Q: What does PBE+D3(BJ) give for hexagonal GaInS<sub>2</sub> (space group P-6m2) (remark: doubtful)?
A: The static dielectric constant is 9.6.

In the lab, InSb (F-43m) shows a highest zone-centre phonon of 180 cm⁻¹ (zinc blende, Raman spectroscopy).
Task: estimate the DFT-PBE result for InSb (indium(III) antimonide) (remark: without LO-TO splitting).
Answer: highest zone-center phonon frequency 165 cm⁻¹

Q: What does DFT-r2SCAN give for orthorhombic MnVNb (space group Imma) (remark: doubtful)?
A: The calculated band gap is 0.00 eV.

Q: What does DFT-PBE give for rhombohedral MoNaO<sub>2</sub> (space group R-3m)?
A: The volume is 10.5 Å³ per atom.

Q: What does PBE+D3(BJ) give for monoclinic In<sub>2</sub>SeS (space group Pm) (+1.2% equibiaxial strain in (001)) (remark: doubtful: the gap is so narrow that the bands may be inverted)?
A: The hole mass (harmonic mean over directions) is 0.107 m_e.

Task: estimate the DFT-PBE result for tetragonal Nb<sub>2</sub>SnBaO<sub>6</sub> (space group P4/mmm).
Answer: density of states within about 0.2 eV of the Fermi level 0.305 states/eV per atom

Task: estimate the DFT (LDA) result for cubic Ni (nickel) (space group Fd-3m).
Answer: mean distance to the nearest neighbour 2.365 Å, lattice constant a 6.325 Å and mean distance from the Ni site to its first shell of neighbours 2.473 Å

In experiments on Fe (Im-3m), the volume is 11.76 Å³/atom (298 K, diffraction).
Q: What does DFT-PBE give for ε-iron (remark: not the ground state; doubtful)?
A: The volume is 10.2 Å³ per atom.

When Li (Fm-3m) is measured, the volume is 21.35 Å³/atom (diffraction).
Q: What does DFT-PBE give for cubic Li (lithium metal) (space group Fm-3m) (remark: doubtful: the k-mesh, or the interpolation on it, may be too coarse)?
A: The volume is 20.2 Å³ per atom.

Q: What does DFT-PBE give for a two-dimensional (2D) nanosheet of MoZrSe<sub>4</sub> (in-plane uniaxial ε = +2%, ⊥ shortest lattice translation) (remark: doubtful: the result may have an error that comes from the set-up or the analysis)?
A: The work function is 5.61 eV.

Task: estimate the DFT-PBE result for Sc3Co9Sn3Si2 (space group P-62m).
Answer: formation energy -0.38 eV per atom

Q: What does HSE06@PBE give for Ge2CO6 (space group C2) (+1.5% shear strain between [010] and [100])?
A: The calculated band gap is 5.70 eV.

Q: What does DFT-PBEsol give for trigonal InAsO<sub>4</sub> (indium(III) arsenate) (space group P3<sub>1</sub>21)?
A: The volume is 15.1 Å³ per atom.

Q: What does DFT-PBE give for tetragonal NiMgH<sub>2</sub> (space group P4/mmm)?
A: The density of states within about 0.2 eV of the Fermi level is 0.173 states/eV per atom and the mean Fermi velocity is 7.839 10⁵ m/s.

Task: estimate the HSE06@PBE result for Pd3Nb2Se8 (space group Pbam) (+2% biaxial strain in the (001) plane, other dimensions held).
Answer: calculated band gap 1.17 eV

Q: What does PET-OMat-S (machine-learned potential) give for rhombohedral CoFe<sub>8</sub>Mn<sub>3</sub> (space group R32) (-0.75% [1-100] uniaxial strain)?
A: The volume is 10.2 Å³ per atom.

Task: estimate the DFT-PBE result for Sn2Ge2SeTe3 (space group Cm) (remark: doubtful: the gap is so narrow that the bands may be inverted).
Answer: mean electron effective mass 0.32 electron masses

Task: estimate the PET-OMat-S (machine-learned potential) result for hexagonal Zn<sub>5</sub>Ag<sub>5</sub>Sr<sub>2</sub> (space group P6mm) (ε<sub>biax</sub> = +1.5% in the (0001) plane, all other strains zero).
Answer: energy relative to the unstrained cell 3.404 meV/atom and mean in-plane stress, positive in tension 1.675 GPa

Task: estimate the DFT-PBE result for tetragonal PdMoGe (space group P4/nmm).
Answer: lowest optical phonon at the zone centre (negative if imaginary) 75.50 cm⁻¹

Task: estimate the DFT-PBEsol result for orthorhombic NbBiNaKO<sub>6</sub> (space group Pmmm).
Answer: formation energy -1.82 eV per atom

Q: What does SevenNet-0 (machine-learned potential) give for rhombohedral NbLi<sub>2</sub>SbO<sub>6</sub> (space group R3)?
A: The formation energy is -2.10 eV per atom.

Q: What does PBEsol+U give for tetragonal CrWO<sub>6</sub> (space group P4/mmm) (-2% equibiaxial strain in (001))?
A: The net magnetic moment is 0.02 μB per atom.

Q: What does DFT-PBE give for tetragonal NbAlPb<sub>2</sub>O<sub>6</sub> (space group P4/mmm) (+2% equibiaxial strain in (001)) (remark: doubtful)?
A: The mean electronic relative permittivity is 7.088.

Task: estimate the DFT-PBEsol result for monoclinic Sn<sub>4</sub>Ge<sub>3</sub>Si<sub>5</sub> (space group Cm) (+3% equibiaxial strain in (100)).
Answer: lattice constant a 9.913 Å, lattice constant b 4.259 Å, lattice constant c 16.51 Å, density 4.201 g/cm³, mean distance to the nearest neighbour 2.499 Å and shortest distance from Ge to its first shell of neighbours 2.431 Å

Q: What does r2SCAN+rVV10 give for rhombohedral Mn<sub>2</sub>YO<sub>4</sub> (space group R-3m) (remark: doubtful: it includes the strain energy of another functional's geometry)?
A: The energy relative to the C2/c structure is 44.83 meV/atom.

Task: estimate the PBE+U result for FeTiSbO6 (space group P42nm).
Answer: formation energy -2.38 eV per atom

Task: estimate the DFT-PBEsol result for cubic Cs<sub>4</sub>ZnCl<sub>6</sub> (space group Im-3m, #229) (+1.5% [001] uniaxial strain).
Answer: calculated smallest direct gap 4.087 eV

As measured, Al0.25Ga0.25In0.5P (alloy, F-43m) has a band gap of 2.25 eV (disordered alloy, at direct-indirect crossover composition).
Q: What does r2SCAN0 give for In2GaAlP4 (space group Pmm2)?
A: The calculated band gap is 2.95 eV.

Task: estimate the DFT-PBEsol result for tetragonal Ga<sub>2</sub>PAs (space group P-4m2).
Answer: volume 21.3 Å³ per atom

Q: What does GFN1-xTB (tight binding) give for orthorhombic Ga<sub>5</sub>As<sub>4</sub>Sb (space group Imm2) (+0.5% equibiaxial strain in (010))?
A: The energy relative to the unstrained cell is 0.420 meV/atom and the mean in-plane stress, positive in tension is 0.538 GPa.

Q: What does rev-vdW-DF2 give for monoclinic MoWS<sub>2</sub>Te<sub>2</sub> (space group Cm)?
A: The calculated smallest direct gap is 1.074 eV.

Task: estimate the PET-MAD-S 1.6+D3(BJ) (machine-learned potential) result for a sheet of ZrSn2S6 (+0.5% biaxial strain in its plane).
Answer: energy relative to the unstrained cell 0.549 meV/atom and mean in-plane stress, positive in tension 0.447 N/m